Ga2Sr in P6/mmm, #191, +3% [1-100] uniaxial strain | LAK | volume 27.2 Å³/atom
Heusler Co2FeGe, under biaxial strain of -1% in the (110) plane | SOGGA | volume 11.0 Å³/atom
NbNi3 in P63/mmc | SevenNet-0 (machine-learned potential) | volume 12.3 Å³/atom; vs observed: NbNi3 (Pmmn): volume 12.44 Å³/atom (diffraction)
Ni5Co4FeMn2 in Pmm2, #25, under biaxial strain of +3% in the (001) plane | MACE-MPA-0 (machine-learned potential) | volume 11.6 Å³/atom
Zr3Bi2Sb in Cmcm, -4.5% uniaxial strain along [010] | GGA-PBEsol | volume 23.4 Å³/atom
Cu3Ti2 in P4/nmm, #129, under biaxial strain of +1.2% in the (001) plane | MACE-MPA-0 (machine-learned potential) | volume 14.0 Å³/atom; vs observed: unstrained Cu3Ti2 (P4/nmm): volume 13.67 Å³/atom (diffraction)
BaSb4O6 in P4/mmm, #123 | vdW-DF3-opt2 | volume 16.3 Å³/atom
Al4PbBaS8 in P422, #89 | r²SCAN | volume 24.5 Å³/atom
Zn3STe2 in C222, #21, under biaxial strain of -1.5% in the (001) plane | r²SCAN | volume 22.7 Å³/atom
HgRb2F6 in Fm-3m, #225, +1.6% [001] uniaxial strain | r²SCAN | volume 17.7 Å³/atom
SnCa4Te5 in I4/mmm, #139, at p = 4.5 GPa | PET-MAD-S 1.6 (machine-learned potential) | volume 29.6 Å³/atom
GeSi5C6 in P-4m2, #115 | GFN1-xTB (tight binding) | volume 11.4 Å³/atom